DFT results

Within DFT-PBEsol, Ba2AgCu (R3m) is found to have an average volume per atom of 36.5 A^3/atom.

Within r²SCAN+D3(BJ), BiSe2S3F (P1) is found to have an average volume per atom of 24.4 A^3/atom.

Within DFT-HSE06, Mg2CdZnO4 (I-42m) is found to have an average volume per atom of 12.8 A^3/atom.

Experiment gives Cu2ZnSiS4 (Pmn21) at ambient pressure a volume of 18.26 Å³/atom (296 K, diffraction). Within DFT-PBEsol, wurtz-stannite Cu2ZnSiS4 (10 GPa) is found to have an average volume per atom of 16.0 A^3/atom.

Within SCAN, TiCoCuSn (F-43m) is found to have an average volume per atom of 14.0 A^3/atom.

K2AlH5 (P4/mmm) was studied in PET-OMAD-S (machine-learned potential), where its average volume per atom equals 15.1 A^3/atom.

Au2SnSb (R-3m) was studied in DFT-r2SCAN, where its average volume per atom equals 23.1 A^3/atom.

Within DFT-PBEsol, Ta2AgPd3 (Pm) is found to have an average volume per atom of 15.6 A^3/atom.